Computed values

According to DFT (PBEsol), MgLaYO₄ (I4mm) has a volume per atom of 13 A^3/atom.

According to MACE-MPA-0 (machine-learned potential), PbBi₂Te₄ (I4̄m2) (at a pressure of 1.5 GPa) has a volume per atom of 35 A^3/atom.

According to r2SCAN+D3(BJ), Bi₂Se (P3̄m1) has a volume per atom of 31 A^3/atom.

According to rVV10, LiTl (Fd3̄m) has a volume per atom of 23 A^3/atom. Measurements on LiTl (Pm-3m) find a volume of 20.32 Å³/atom (diffraction).

At the PET-OMat-S (machine-learned potential) level, YReRu₂Si₂ (Cmmm) shows a volume per atom of 16 A^3/atom.

At the SCAN level, Te (Pm3̄m) shows a volume per atom of 31 A^3/atom. When Te (P3121) is measured, the volume is 34.00 Å³/atom (diffraction).

At the PET-OMat-S (machine-learned potential) level, NiAs-type IrSn shows a volume per atom of 20 A^3/atom. Experimentally, it has a volume of 19.05 Å³/atom (diffraction).

According to rigid-ion Morse (force field), Ca₂ZrSnO₆ (I4/m) has a volume per atom of 13 A^3/atom.

At the SevenNet-l3i5 (machine-learned potential) level, Li₂BiAsF₁₂ (P1̄) (under biaxial strain of +0.8% in the (001) plane) shows a volume per atom of 14 A^3/atom.

At the AM05 level, Zn₂NCl (P3m1) shows a volume per atom of 16 A^3/atom.

According to DFT (PBEsol), Na₃BN₂ (P2₁/c) (under biaxial strain of -0.8% in the (100) plane) has a volume per atom of 14 A^3/atom. In experiments on unstrained Na3BN2 (P21/c), the volume is 13.87 Å³/atom (diffraction).

At the DFT (PBE) level, In₂BP₂As (Imm2) shows a volume per atom of 22 A^3/atom.

According to rev-vdW-DF2, ordered MoS₀.₂₅Se₁.₇₅ (P3m1) (under biaxial strain of -1% in the (0001) plane) has a volume per atom of 20 A^3/atom.

At the DFT (PBE) level, TaNbCN (Pm) (-3% uniaxial deformation along [100]) shows a volume per atom of 14 A^3/atom.

At the PET-OMat-S (machine-learned potential) level, 33R-SiC (R3m) (-2% uniaxial strain along [1-100]) shows a volume per atom of 10 A^3/atom. In the lab, unstrained SiC (P3m1) shows a volume of 10.34 Å³/atom (diffraction).

At the MACE-MPA-0 (machine-learned potential) level, Ti2SO (Imm2) (+1% uniaxial strain along [100]) shows a volume per atom of 14 A^3/atom.